Computed values

* Sn₃Si₄Ge₇ [R3m], R3m-ordered, unlike-pair fraction 43%: r²SCAN volume 24.3 Å³/atom
* 2H-CuGaO₂, +1% strain applied along the [0001] axis: r2SCAN0 calculated band gap 3.38 eV; vs experiment: unstrained CuGaO2 (delafossite): optical gap = 3.6 eV (direct absorption edge)
* C₂H₆N₁₀O₂ [P-1], pressure: 2 GPa: vdW-DF3-opt2 volume 8.1 Å³/atom; vs experiment: C2H6N10O2 (P-1) at ambient pressure: volume = 8.77 Å³/atom (298 K, diffraction)
* Hg3SiS2F6 [P-3m1]: HSE06+BSE refractive index at 589 nm with excitons 2.080
* Sc₂CdGa₂ [P4/mbm]: HSE06 (remark: doubtful: it relaxed to a cell whose proportions differ from the given one's by over 8%) density of states within about 0.2 eV of the Fermi level 0.428 states/eV per atom
* YCr2AlO6 [R3], R3 order with 100% unlike pairs: PBEsol calculated band gap 1.34 eV
* Ba3SrPd2O6 [C2]: HSE06 calculated band gap 1.91 eV
* Cr₅Ir [P4/mmm]: LDA calculated band gap 0.00 eV